{"formula": "SnSiO4", "sg": "Pmn21", "case": "(100) surface, 4.4 Å film", "xc": "PBE+D3(BJ)", "remark": "doubtful: the gap is so narrow that the bands may be crossed or inverted", "calculated direct band gap [eV]": 0.083}
{"formula": "InAl2PAs2", "sg": "Imm2, orthorhombic", "case": "(100) surface plane, 6.1 Å film", "xc": "hybrid DFT (HSE06)", "calculated direct band gap [eV]": 1.305}
{"formula": "ZrPCl", "sg": "P3m1, trigonal", "xc": "HSE06@PBE", "calculated direct band gap [eV]": 2.785}
{"formula": "β-GaSe", "sg": "P63/mmc", "case": "sheet, 1 layer", "xc": "PBE+rVV10L", "calculated direct band gap [eV]": 2.115, "expt.": "bulk GaSe (P63/mmc): smallest direct gap = 1.97 eV (powder, diffuse reflectance)"}
{"formula": "B3Al2As5", "sg": "C2, monoclinic", "case": "(100) surface plane, 4.1 Å film", "xc": "DFT (PBEsol)", "calculated direct band gap [eV]": 0.623}
{"formula": "arsenopyrite (iron arsenic sulfide)", "xc": "PW91", "calculated direct band gap [eV]": 0.952, "expt.": "band gap = 0.78 eV"}
{"formula": "Al2PAs", "sg": "R3m, rhombohedral", "case": "(11-20) surface plane, 3.9 Å film", "xc": "HSE06@PBE", "calculated direct band gap [eV]": 2.980}
{"formula": "SnGeSe4", "sg": "C2/m, monoclinic", "case": "two-dimensional structure, 1 layer", "xc": "PBE+D3(BJ)", "calculated direct band gap [eV]": 0.384}
{"formula": "zinc blende silicon carbide", "case": "(110) surface plane, 7.7 Å film, hydrogen-capped", "xc": "DFT-LDA", "calculated direct band gap [eV]": 2.107, "expt.": "bulk SiC (3C, F-43m): smallest direct gap = 6.0 eV (298 K)"}
{"formula": "tetragonal chalcocite (copper(I) sulfide)", "case": "(001) surface plane, 5.2 Å film", "xc": "DFT (PBEsol)", "calculated direct band gap [eV]": 1.725, "expt.": "Cu2S (γ): smallest direct gap = 1.83 eV (film, 300 K, transmission and reflection)"}
{"formula": "Al5InN6", "sg": "C2/m", "case": "(010) surface, 8.9 Å film", "xc": "DFT-LDA", "calculated direct band gap [eV]": 0.296}
{"formula": "gallium aluminum arsenide Ga3AlAs4", "sg": "P3m1, trigonal", "xc": "HSE06+D3(BJ)", "calculated direct band gap [eV]": 1.461, "expt.": "Ga0.75Al0.25As (alloy, F-43m): band gap = 1.81 eV (film, 300 K, direct, reflectivity)"}
{"formula": "rock salt thallium bromide", "sg": "Fm-3m, cubic", "case": "(001) surface plane, 10.2 Å film", "xc": "PBE+rVV10L", "calculated direct band gap [eV]": 2.533, "expt.": "bulk TlBr (Pm-3m): smallest direct gap = 3.05 eV (optical)"}
{"formula": "In2GaAl2As5", "sg": "Cm", "xc": "HSE06@PBE", "calculated direct band gap [eV]": 1.299}
{"formula": "PbSb2O6-type calcium metaantimonate", "sg": "P-31m, trigonal", "case": "(11-20) surface plane, 7.9 Å film", "xc": "DFT (PBEsol)", "calculated direct band gap [eV]": 1.730}
{"formula": "Ga2CS", "sg": "R3m, rhombohedral", "xc": "HSE06@PBE", "calculated direct band gap [eV]": 1.850}